Simulation summary

Compound, Space group, Functional, Remark, Result, observed
Co3NiTlO8, "C2/m, monoclinic", r²SCAN+U, -, calculated least direct gap 0.38 eV, -
InAg3Cs4Te4Cl2, "C222, orthorhombic", HSE06, -, calculated least direct gap 1.68 eV, -
PrAgS2, P-421m, HSE06, 4f levels left out, calculated least direct gap 2.15 eV, -
FeAlO4H2, "Fdd2, orthorhombic", HSE06, -, calculated least direct gap 3.66 eV, -
GaLi5Se4, "I-42m, tetragonal", HSEsol, -, calculated least direct gap 3.73 eV; density 3.40 g/cm³; energy above competing phases 17 meV/atom, "GaLi5Se4 (monoclinic Li5GaS4-type, P21/m): band gap 3.2 eV (powder, diffuse reflectance spectroscopy)"
BeIBr, "Cmc2_1, orthorhombic", HSE06+D3, -, calculated least direct gap 5.58 eV; density 4.36 g/cm³; energy above competing phases 0 meV/atom, -
ThCaF6, "Fm-3m, cubic", PBE0, -, calculated least direct gap 9.90 eV; density 3.53 g/cm³; energy above competing phases 49 meV/atom, -
TlAuSe2, P4/mbm, HSE06, -, calculated least direct gap 0.91 eV, -